compound	symmetry	system	theory	remark	result	measured
TiWRuCu	No. 99	-	DFT (r2SCAN)	-	ρλ figure of merit for basal-plane transport 13.03 10⁻¹⁶ Ω m²; ρλ along the c-axis 46.62 10⁻¹⁶ Ω m²	-
Ru2CuAl	I-4m2	-	SevenNet-l3i5 (machine-learned potential)	without LO-TO splitting	top zone-centre optical mode 290 cm-1	-
WC-type hafnium monosulfide	-	-	PET-OMAD-S (machine-learned potential)	-	bulk modulus 158 GPa	-
3C-carborundum	No. 216	-	DFT (PBE)	-	directionally averaged hole effective mass (harmonic mean) 0.491 m_e	hole mass = 0.45 m_e (3C)
TiWN	No. 156	-	DFT (PBE)	-	DOS near EF (about ±0.2 eV) 0.429 states/eV per atom; Fermi-surface average of vF 5.234 10⁵ m/s	-
LaAl2Ga2	No. 164	-	DFT (r2SCAN)	-	DOS near EF (about ±0.2 eV) 0.447 states/eV per atom; orientationally averaged unscreened plasma frequency 4.429 eV; unscreened plasma energy in the basal plane 4.397 eV; intraband plasma frequency ωp (E ∥ c) 4.492 eV; ⟨ρλ⟩ (orientational average) 16.89 10⁻¹⁶ Ω m²; ρλ figure of merit for basal-plane transport 16.63 10⁻¹⁶ Ω m²	-
SrMgSi	No. 187	in the unit cell of SrAlSi	PBE+D3(BJ)	-	DOS near EF (about ±0.2 eV) 0.399 states/eV per atom; Fermi-surface average of vF 3.171 10⁵ m/s	-
normal spinel magnesium thioindate	-	-	MS2	-	directionally averaged hole effective mass (harmonic mean) 0.774 m_e	-
TiAl3	Cmmm	on the lattice of CuAl3	DFT (LDA)	-	DOS near EF (about ±0.2 eV) 0.524 states/eV per atom; Fermi-surface average of vF 4.696 10⁵ m/s	-
PbFCl-type CaFCl	-	(001) biaxial strain, ε = +3%	PET-OMat-S (machine-learned potential)	-	volume per atom 18.0 Å3/atom	unstrained CaFCl (P4/nmm): volume = 17.23 Å³/atom (diffraction)
Ru2Pt	No. 164	-	DFT (PBE)	-	DOS near EF (about ±0.2 eV) 1.093 states/eV per atom; Fermi-surface average of vF 4.966 10⁵ m/s	-
Ag	Fm-3m	+1.5% biaxial strain in the (001) plane, other dimensions held	DFT (PBE)	-	DOS near EF (about ±0.2 eV) 0.281 states/eV per atom; Fermi-surface average of vF 13.80 10⁵ m/s; orientationally averaged unscreened plasma frequency 8.875 eV; unscreened plasma energy in the basal plane 8.875 eV; intraband plasma frequency ωp (E ∥ c) 8.874 eV; ⟨ρλ⟩ (orientational average) 8.808 10⁻¹⁶ Ω m²	unstrained Ag (Fm-3m): plasma energy = 9.2 eV (Drude plasma energy), plasma energy = 9 eV, plasma energy = 9.02 eV (Drude fit to optical data)